First-principles data

| Crystal | Space group | System | Functional | Remark | Result | measured |
|---|---|---|---|---|---|---|
| scheelite-type SrWO4 | - | - | r²SCAN | - | cell volume per atom 14.8 Å³ per atom | - |
| BeAg2PbS4 | No. 121 | - | LDA | doubtful: it includes the strain energy of another functional's geometry | E_f -0.36 eV atom⁻¹ | - |
| RaCr2Bi2 | No. 139 | biaxially strained by -1% in the (110) plane | EV93 | - | mean density of states in a window of roughly ±0.2 eV centred on EF 0.559 states/eV per atom; highest spin magnetic moment among all atomic sites 3.557 μ_B | - |
| KBiSn2O6 | No. 146 | - | HSE | - | cell volume per atom 13.5 Å³ per atom | - |
| YRu | No. 194 | - | rev-vdW-DF2+SOC | - | mean density of states in a window of roughly ±0.2 eV centred on EF 0.440 states/eV per atom | - |
| YbLa2O4I | P4/mmm | - | r²SCAN | - | C44 14.35 GPa; Hill-averaged Poisson ratio 0.286; longitudinal wave velocity of the polycrystalline aggregate 3.716 km/s; aggregate shear-wave velocity VS 2.036 km/s; θD from elastic constants 249.5 K | - |
| Na2FeH4 | No. 139 | - | PBEsol+SOC | doubtful | highest spin magnetic moment among all atomic sites 1.128 μ_B | - |
| Ti5C2N3 | Immm | +3% biaxial strain in the (001) plane | GGA-PBEsol | - | mean density of states in a window of roughly ±0.2 eV centred on EF 0.355 states/eV per atom; energy relative to the unstrained structure 31.72 meV/atom; direction-averaged in-plane stress σip (positive for tension) 17.08 GPa | - |
| Ti2V2C3 | No. 160 | biaxially strained by -1% in the (0001) plane | GFN1-xTB (tight binding) | - | cell volume per atom 9.9 Å³ per atom | - |
| CdNb2O6 | No. 12 | biaxially strained by -2.4% in the (001) plane | DSH | - | optical absorption threshold at 10 per micron 6.620 eV; spectral reflectance at 589 nm 11.34 %; real part of the complex refractive index at 589 nm 2.015; k (589 nm) 0.000; real part of the complex refractive index at 193 nm 2.754; k (193 nm) 0.039 | - |
| Y2Cu2Ga | No. 65 | - | BEEF-vdW | - | E_f -0.41 eV atom⁻¹ | - |
| CaMnO2 | P4/mmm | - | r²SCAN | not the ground state | total magnetic moment per atom 0.91 μB/atom | - |
| Cd2Hg2SSe3 | No. 156 | - | Stillinger-Weber (force field) | without LO-TO splitting | highest-frequency Γ mode without LO–TO splitting 341 1/cm | - |
| AuIn | No. 62 | [100] axis strained uniaxially by +1.2% | HSE | - | cell volume per atom 21.3 Å³ per atom | - |
| Ce2Pt4ZnPb3 | No. 115 | - | HSE | - | mean density of states in a window of roughly ±0.2 eV centred on EF 0.420 states/eV per atom; degree of spin polarisation around EF 2.62 %; highest spin magnetic moment among all atomic sites 0.992 μ_B | - |
| PtCo3Pd | No. 44 | lattice fixed to that of FeCo3Pd | HSE | - | mean density of states in a window of roughly ±0.2 eV centred on EF 0.382 states/eV per atom; degree of spin polarisation around EF -46.22 %; highest spin magnetic moment among all atomic sites 2.250 μ_B | - |
| Mg3SSeTe | No. 44 | - | MACE-MPA-0 (machine-learned potential) | - | bulk modulus 47 GPa | - |
| wurtzite MgSe | - | [11-20] axis strained uniaxially by -1.5% | r²SCAN | - | electron effective mass 0.22 mₑ | - |
| MgZnPt6 | No. 225 | - | rVV10 | - | cell volume per atom 15.8 Å³ per atom | - |
| Mg4Be3S6Se | R3m | - | GGA-PBEsol | - | E_f -1.15 eV atom⁻¹ | - |
| rhombohedral BaBiO3 | No. 148 | - | MACE-MPA-0 (machine-learned potential) | - | cell volume per atom 17.2 Å³ per atom | volume 16.58 Å³/atom (diffraction) |
| CrMo4Ni | No. 156 | lattice fixed to that of WMo4Ni | vdW-DF2 | - | calculated band-gap energy 0.00 eV | - |
| SmAgAuGa2 | No. 129 | - | rVV10+U | - | total magnetic moment per atom 1.23 μB/atom | - |
| Sc5MnPd4 | No. 123 | ferromagnetically ordered | LDA | - | total magnetic moment per atom 0.08 μB/atom | - |